Q: What does DFT-r2SCAN give for hexagonal barium dichloride?
A: The volume per atom is 29 Å^3/atom.
Measurements on BaCl2 (Fm-3m) find a volume of 32.95 Å³/atom (diffraction).

Task: estimate the SevenNet-l3i5 (machine-learned potential) result for TiSiC2 [P63mc] (-4.5% uniaxial strain along [1-100], other dimensions held).
Answer: strain energy per atom 19.99 meV per atom and uniaxial stress (+ tensile, − compressive) -12.05 GPa

Q: What does DFT-PBEsol give for Ag<sub>2</sub>Sb [R-3m]?
A: The volume per atom is 20 Å^3/atom.

Task: estimate the PBE+D3(BJ) result for indium(II) sulfide (InS) [P6<sub>3</sub>/mmc] (remark: without LO-TO splitting).
Answer: top zone-centre optical mode 289 cm^-1
When InS (Pnnm) is measured, the highest zone-centre phonon is 317.6 cm⁻¹ (single crystal, 300 K, Raman scattering).

Q: What does PBE+D3(BJ) give for aluminium arsenide (AlAs)?
A: The direction-averaged optical dielectric constant is 9.379.
Measurements on it find an electronic permittivity of 8.2 (zinc-blende).

Task: estimate the PET-OMat-S (machine-learned potential) result for PtNiSi [F-43m] (at 10 GPa).
Answer: lowest Γ-point phonon frequency excluding acoustic modes (imaginary reported as negative) 206.8 cm^-1

Q: What does DFT-PBEsol give for mercuric sulfide (HgS) [P3<sub>1</sub>21]?
A: The lattice parameter along the a axis is 3.874 Å, the c is 9.508 Å, the volumetric mass density is 9.380 g/cm^3 and the mean nearest-neighbour distance is 2.655 Å.
Experiment gives it a = 4.149, c = 9.495 Å (α, cinnabar) and a density of 8.1 g/cm³ (trigonal, red, 293 K).

Q: What does DFT-PBEsol give for TaWTi<sub>2</sub>Si<sub>4</sub> [Pmm2] (-2% biaxial strain in the (100) plane)?
A: The volume per atom is 15 Å^3/atom.

Task: estimate the DFT-r2SCAN result for MgVAsO<sub>6</sub> [Cm].
Answer: theoretical VBM–CBM gap 2.5 eV

Task: estimate the DFT-PBE result for Sr<sub>2</sub>ZnMoO<sub>6</sub> [Fm-3m] (at 2 GPa).
Answer: theoretical direct band gap 2.321 eV

Q: What does DFT-PBE give for KLi<sub>6</sub>BiO<sub>6</sub> [R-3m] (+0.5% uniaxial strain along [1-100]) (remark: without LO-TO splitting)?
A: The top zone-centre optical mode is 549 cm^-1.

Task: estimate the PBE+D3 result for Ag<sub>2</sub>BiAsO<sub>6</sub> [R3] (on the lattice of Ag2BiSbO6) (remark: doubtful).
Answer: D(E) averaged from about 0.2 eV below to about 0.2 eV above E<sub>F</sub> 0.225 states/eV per atom

Task: estimate the rev-vdW-DF2 result for beta-tin monotelluride.
Answer: theoretical VBM–CBM gap 0.2 eV
In the lab, it shows a band gap of 0.18 eV.

Task: estimate the PET-OMAD-S (machine-learned potential) result for PdAu4Cu3Sn4 [C2/m] (+1.6% uniaxial strain along [010]).
Answer: strain energy per atom 1.185 meV per atom and uniaxial stress (+ tensile, − compressive) 1.373 GPa

Q: What does DFT (LDA) give for a two-dimensional crystal of hafnium(IV) selenide (HfSe<sub>2</sub>) (+2.4% uniaxial strain in its plane, at right angles to a shortest lattice vector, other dimensions held)?
A: The valence band maximum below the vacuum level is 5.6 eV.

Q: What does DFT-r2SCAN give for Hf<sub>3</sub>Nb<sub>4</sub>C<sub>3</sub>N<sub>4</sub> [Cm] (+1% uniaxial strain along [010])?
A: The largest N–ligand distance in the first coordination shell is 2.362 Å and the strain averaged over the two transverse directions is -0.246 %.